Calculated properties

Q: What does r2SCAN give for Bi2ScAlO6 (space group P4/mmm, No. 123) (at p = 16 GPa)?
A: The (V − V0)/V0 is -7.182 %.

Q: What does r2SCAN give for TaAl (space group P4/mmm)?
A: The mean density of states in a window of roughly ±0.2 eV centred on EF is 0.374 states/eV per atom, the mean Fermi velocity ⟨vF⟩ is 6.207 10⁵ m/s, the C11 is 370.4 GPa, the C12 is 32.70 GPa, the C13 is 119.0 GPa and the C33 is 231.6 GPa.

Task: estimate the r2SCAN result for tetragonal BIT (initial structure: I4/mmm) (remark: doubtful: it includes the strain energy of another functional's geometry).
Answer: formation energy per atom -2.3 eV atom⁻¹

Task: estimate the r2SCAN result for RbAlPBr (space group Cc) (+0.5% biaxial strain in the (100) plane) (remark: doubtful).
Answer: harmonic average of the effective mass of holes over crystal directions 2.236 m_e

Task: estimate the LDA (VWN) result for CoAl (space group R-3m).
Answer: net magnetization 0.6 μ_B/atom

Q: What does HSE06@PBE give for Ga5AlPAs5 (space group P3m1, No. 156) (uniaxial [1-100] strain of +0.5%)?
A: The calculated Eg^dir is 1.169 eV.

Task: estimate the PBE result for CrCuAs (space group P-62m, No. 189) (remark: not the ground state).
Answer: formation energy per atom 0.1 eV atom⁻¹

Task: estimate the PBEsol result for ZrTiO4 (space group P2/c).
Answer: lowest ω_opt(Γ) (< 0 if imaginary) 107.2 cm^-1

Q: What does PBE+U give for EuMoC4 (space group Pbam, No. 55)?
A: The volume is 12 Å^3/atom.

Q: What does PBEsol give for C3Si5 (space group Amm2, No. 38)?
A: The formation energy per atom is 0.5 eV atom⁻¹.

Task: estimate the PBEsol result for rock-salt tantalum monocarbide (space group Fm-3m, No. 225) (at p = 2.5 GPa).
Answer: mean density of states in a window of roughly ±0.2 eV centred on EF 0.311 states/eV per atom, mean Fermi velocity ⟨vF⟩ 9.667 10⁵ m/s, isotropically averaged Drude plasma energy 8.324 eV and ⟨ρλ⟩ (orientational average) 6.942 10⁻¹⁶ Ω m²
Measurements on TaC (Fm-3m) at ambient pressure find a plasma energy of 7.9 eV (fit to optical phase data).

Q: What does MACE-MPA-0+D3(BJ) (machine-learned potential) give for tellurium-I (uniaxial [11-20] strain of +2%) (remark: doubtful: it relaxed to a cell whose proportions differ from the given one's by over 8%)?
A: The elastic strain energy is 0.732 meV atom⁻¹ and the σ_uniaxial (tensile > 0) is 0.384 GPa.

Task: estimate the HSE06 result for HfZrSn3S5Se5 (space group P3m1).
Answer: calculated band gap 1.1 eV

Q: What does PBE0 give for cubic strontium difluoride ((001) plane strained biaxially by -1.5%)?
A: The calculated band gap is 9.9 eV.

Task: estimate the PBEsol result for CdSnO3 (space group R-3) (on the lattice of ZnSnO3).
Answer: mean nearest-neighbour (NN) spacing 2.019 Å and mean bond length between the Cd site and its 6 nearest neighbours 2.232 Å

Q: What does r2SCAN give for SnSiO4 (space group Cmmm, No. 65) ((001) plane strained biaxially by -2%)?
A: The volume is 10 Å^3/atom.

Q: What does PBEsol give for InGa3Al3N7 (space group Cm, No. 8)?
A: The volume is 11 Å^3/atom.

Task: estimate the PBE result for C54-titanium disilicide (uniaxial [001] strain of +3%, laterally clamped) (remark: doubtful).
Answer: elastic strain energy 14.73 meV atom⁻¹

Q: What does PET-OMat-S (machine-learned potential) give for Al3InP4 (space group Amm2, No. 38) (uniaxial [100] strain of +1.5%)?
A: The elastic strain energy is 1.641 meV atom⁻¹ and the σ_uniaxial (tensile > 0) is 1.574 GPa.

Q: What does LDA give for yttrium monoaluminate (YAlO3) (space group Imma, No. 74) (+2% biaxial (001) strain at constant perpendicular cell length)?
A: The CBM effective mass is 0.79 m_e.

Task: estimate the RPBE result for Cs2AuMnCl6 (space group P-3m1) (at 6 GPa).
Answer: mean density of states in a window of roughly ±0.2 eV centred on EF 0.334 states/eV per atom, spin polarization around the Fermi energy 83.07 % and largest atomic spin magnetic moment 4.021 Bohr magnetons

Q: What does r2SCAN give for Li2ScAsS4 (space group C2/m, No. 12) (remark: doubtful)?
A: The CBM effective mass is 0.96 m_e.

Q: What does PBE+D3(BJ) give for WReS4 (space group P-6m2, No. 187)?
A: The volume is 17 Å^3/atom.

Task: estimate the MEAM (force field) result for FeCoNi2 (space group Pmm2, No. 25) (uniaxial [001] strain of +0.5%).
Answer: elastic strain energy 0.157 meV atom⁻¹ and σ_uniaxial (tensile > 0) 0.894 GPa